[MACE-MPA-0 (machine-learned potential)] Sc6ZrTi (Pmm2): average volume per atom = 22.6 Å^3/atom
[r2SCAN] BiSnIn (Pnma), +0.5% biaxial strain in the (010) plane: average volume per atom = 29.6 Å^3/atom
[rVV10] C4H10Se (P1): average volume per atom = 9.2 Å^3/atom
[PBEsol] FeF3 (ferric fluoride) (Pm-3m), spins parallel: average volume per atom = 14.3 Å^3/atom; vs experiment: FeF3 (R-3c): volume = 12.98 Å³/atom (diffraction)
[SevenNet-0 (machine-learned potential)] Al2MnB2 (P4/mbm): average volume per atom = 9.7 Å^3/atom
[SG4] Mg6Si2NF (Fm-3m), +1.6% biaxial strain in the (111) plane: average volume per atom = 15.8 Å^3/atom
[PET-MAD-S 1.6 (machine-learned potential)] Ir2VYSb2 (Pmn21): average volume per atom = 21.0 Å^3/atom
[LDA] CsUAuTe3 (Cmcm): average volume per atom = 32.4 Å^3/atom